First-principles data

DFT (r2SCAN) predicts that AgAl [P-6m2] has a net magnetic moment μ of 0.0 μ_B/atom.

r2SCAN+D4 gives BiN9 [P-1] a formation energy per atom of 0.5 eV/atom.

r2SCAN+rVV10 gives the (023) surface of Sc3PN [Cmcm] a surface energy γ of 1.7 J m-2.

hybrid DFT (HSE06) gives N3Sr2V [C2/c] a theoretical band-gap energy of 2.5 eV.

DFT (r2SCAN) gives MoSc2(001) [P2_1/m] a workfunction of 2.8 eV.

r2SCAN+rVV10 gives ScInTe3 [R3m] an average volume per atom of 34 Å³ per atom.

DFT (r2SCAN) predicts that Ca3MgO4 [Pm-3m] has an average volume per atom of 13 Å³ per atom.

DFT (r2SCAN) predicts that N at an interstitial site in ordered Ge0.125Si0.875 [P-43m] has a binding energy of a single interstitial N atom of -1.05 eV, a V(host + one N atom) − V(host) of 6.3 Å3 and a change in total magnetic moment of the cell on adding one N atom of 1 μB.

r2SCAN+rVV10 gives half-Heusler BiPdY a modulus of elasticity in shear of 44 GPa and a Young modulus of 113 GPa.

DFT (r2SCAN) predicts that ScSn2(001) [I4_1/amd] has a surface energy γ of 0.8 J m-2.

DFT (r2SCAN) gives Y4TlInSe2 [P-6m2] an average volume per atom of 27 Å³ per atom.

hybrid DFT (HSE06) predicts that Ag2NiO2Se2Sr2 [I4/mmm] has a theoretical band-gap energy of 1.8 eV.

r2SCAN+rVV10 predicts that LaSbTe [P4/nmm] has a net magnetic moment μ of 0.0 μ_B/atom.

DFT (r2SCAN) predicts that Ho2S2Te [Immm] has an incompressibility of 53 GPa.

HSE06 with spin-orbit coupling where it matters, over all directions gives Bi12O20Sn [I23] an electron effective mass of 0.99 m_0.

hybrid DFT (HSE06) gives ThRhSb [F-43m] a theoretical band-gap energy of 1.2 eV.

DFT (r2SCAN) gives the (010) surface of Zr5Se2S4 [C2/m] a surface energy γ of 0.7 J m-2.

hybrid DFT (HSE06) predicts that Co3F4O2 [P2_1/c] has a theoretical band-gap energy of 2.3 eV.

r2SCAN+rVV10 predicts that Tl2TeO2F4 [C2/m] has a net magnetic moment μ of 0.0 μ_B/atom.

hybrid DFT (HSE06) gives As2Rh [P2_1/c] a theoretical band-gap energy of 0.7 eV. Measurements on it find an optical gap of 1.15 eV (powder, 298 K, diffuse reflectance).

DFT (r2SCAN) predicts that Al5FeMn4(103) [P4/mmm] has a workfunction of 4.3 eV.

r2SCANh predicts that Be8Ge8As3P12N [C2] has a theoretical E_gap with SO coupling of 1.43 eV, a mass density of 3.82 g cm⁻³ and an E_compound − E_competing phases of 82 meV per atom.

DFT-PBEsol gives Pd2Si2Y [I4/mmm] a theoretical band-gap energy of 0.0 eV. In the lab, Pd2Si2Y (I4/mmm) shows a band gap of 0 eV (a metal, no gap).

r2SCAN, with faces that a learned potential relaxed and DFT didn't predicts that CuFNbO3 [P-1] has an energy of formation of a 5 nm nanocrystal based on surface slabs optimised with an ML potential instead of DFT of -2.210 eV/atom.